DFT results

| Formula | Symmetry | System | measured | Method | Remark | Result |
|---|---|---|---|---|---|---|
| SrPt$_3$Ga$_2$ | P6/mmm | - | - | DFT (r2SCAN) | - | volume 18 Å³/atom |
| ordered In$_{0.75}$Al$_{0.25}$As$_{0.5}$Sb$_{0.5}$ | P3m1 | - | - | DFT (PBEsol) | - | lowest optical phonon at the zone centre (negative if imaginary) 25.92 cm⁻¹; mean lattice thermal conductivity at 300 K 6.300 W/(m K); lattice thermal conductivity across the c axis at 300 K 7.140 W/(m K); mean lattice thermal conductivity at 300 K with a single isotope of each element 6.313 W/(m K) |
| LiScNiSi | F$\bar{4}$3m | - | - | DFT (r2SCAN) | - | volume 13 Å³/atom |
| CsKAuP | P2$_1$/m | under 2 GPa pressure | - | DFT (PBEsol) | - | lowest optical phonon at the zone centre (negative if imaginary) 43.29 cm⁻¹ |
| TlScF$_6$ | R$\bar{3}$ | under 20 GPa pressure | - | hybrid DFT (HSE06) | - | theoretical smallest direct gap 6.494 eV |
| AlP | P4$_2$/mnm | +1.5% biaxial strain parallel to (100) | - | PET-OMat-S+D3(BJ) (machine-learned potential) | - | volume 21 Å³/atom |
| Ba2SrRuO6 | I4/m | -1.5% biaxial strain in the (001) plane, other dimensions held | - | DFT (PBEsol) | not the ground state | net moment 0.2 μB/atom |
| YAgCu | I4mm | - | - | hybrid DFT (HSE06) | - | theoretical band gap 0.0 eV |
| BaAgSeF | P4/nmm | +1% uniaxial strain along [100] | - | M06-SX | - | theoretical band gap 2.4 eV |
| Ru3ZnAl4 | Pmmm | - | - | DFT (PBEsol) | - | density of states within about 0.2 eV of the Fermi level 0.333 states/eV per atom; shear modulus (Hill average) 77.73 GPa; Young's modulus (Hill average) 204.4 GPa; Poisson's ratio (Hill average) 0.315; longitudinal speed of sound in a polycrystal 6.238 km/s; transverse speed of sound in a polycrystal 3.243 km/s |
| Be2ZnCd3Te6 | P1 | - | - | DFT (PBEsol) | - | hole mass (harmonic mean over directions) 0.266 m_e; shear modulus (Hill average) 21.71 GPa; Young's modulus (Hill average) 56.59 GPa; highest zone-centre vibration of the computed cell 454.8 cm⁻¹; energy of mixing from BeCd2Te3 and BeZn2Te3 in the Cc structure 3.692 meV/atom; Poisson's ratio (Hill average) 0.303 |
| BaYAgSe$_3$ | Cmcm | - | volume 26.36 Å³/atom (diffraction) | hybrid DFT (HSE06) | - | volume 27 Å³/atom |
| Mg2GaPN4 | Pmn21 | -1.6% biaxial strain in the (001) plane | - | M05 | - | theoretical smallest direct gap 5.482 eV |
| HfZrNiS4 | Cm | - | - | PBEsol+DMFT | - | largest lasting moment of a d shell in the paramagnet 0.021 μB; largest instantaneous moment of a d shell 0.997 μB |
| BaMgGa$_3$ | I$\bar{4}$m2 | - | - | hybrid DFT (HSE06) | - | density of states within about 0.2 eV of the Fermi level 0.289 states/eV per atom; shear modulus (Hill average) 35.39 GPa; Young's modulus (Hill average) 84.12 GPa; elastic constant C11 79.76 GPa; elastic constant C12 28.83 GPa; elastic constant C13 26.66 GPa |
| MgMo$_4$AlC$_2$ | P$\bar{6}$m2 | - | - | hybrid DFT (HSE06) | - | energy of formation -0.1 eV/atom |
| NbAg$_5$ | P4/mmm | - | - | vdW-DF3-opt1 | - | volume 17 Å³/atom |
| K$_2$TaSCl$_5$ | I4mm | - | - | PET-MAD-S 1.6+D3(BJ) (machine-learned potential) | without LO-TO splitting | top optical phonon 480 cm-1 |
| Zr$_2$InN MAX phase | - | - | - | DFT-LDA | - | density of states within about 0.2 eV of the Fermi level 0.416 states/eV per atom |
| In$_5$GaAs$_2$Sb$_4$ | C2 | - | - | SOGGA | without LO-TO splitting | top optical phonon 218 cm-1 |
| TiNb5N3 | Cm | - | - | DFT (PBEsol) | - | electron-phonon coupling constant λ 0.291; electrons' mean free path at 300 K 7.600 nm |
| ordered Mg$_{0.125}$Cd$_{0.5}$Hg$_{0.375}$Se | P3m1 | keeping the MgCd$_4$Hg$_3$S$_8$ lattice | - | HISS | - | theoretical band gap 1.3 eV |
| Au$_2$MnZrSe$_4$ | Fmm2 | - | - | HISS | - | theoretical band gap 1.9 eV |
| LiCu$_2$BiS$_4$ | I$\bar{4}$2m | +1.5% (001) biaxial strain, out-of-plane dimension fixed | - | PET-MAD-S 1.6 (machine-learned potential) | - | energy relative to the unstrained cell 3.122 meV/atom; mean in-plane stress, positive in tension 1.542 GPa |
| SrMgAu$_2$Zn$_2$ | P$\bar{3}$m1 | - | - | HISS | - | volume 22 Å³/atom |
| In2AlN3 | P3m1 | -1% uniaxial strain along [0001] | - | SevenNet-0+D3(BJ) (machine-learned potential) | - | energy relative to the unstrained cell 1.140 meV/atom; uniaxial stress, positive in tension -2.617 GPa |
| NbRu$_2$ | Immm | - | - | DFT-LDA | - | theoretical band gap 0.0 eV |
| cubic TiS$_2$ | Fd$\bar{3}$m | - | - | DFT (PBEsol) | - | lowest optical phonon at the zone centre (negative if imaginary) 76.07 cm⁻¹ |
| K$_2$HgSnSe$_4$ | I$\bar{4}$2m | +1.5% biaxial strain parallel to (001) | - | PET-MAD-S 1.6 (machine-learned potential) | - | lowest optical phonon at the zone centre (negative if imaginary) 33.53 cm⁻¹ |
| ordered Cs$_{1.5}$Rb$_{0.5}$Te | P$\bar{4}$m2 | - | - | hybrid DFT (HSE06) | - | elastic constant C13 7.28 GPa; elastic constant C33 17.98 GPa; elastic constant C44 4.01 GPa; Poisson's ratio (Hill average) 0.317; longitudinal speed of sound in a polycrystal 2.189 km/s; transverse speed of sound in a polycrystal 1.133 km/s |
| Nb$_4$Ni | C2/m | - | - | DFT (r2SCAN) | - | theoretical band gap 0.0 eV |
| Fe$_3$RuCu$_2$Al$_6$ | I4mm | - | - | PET-OMat-S (machine-learned potential) | - | volume 13 Å³/atom |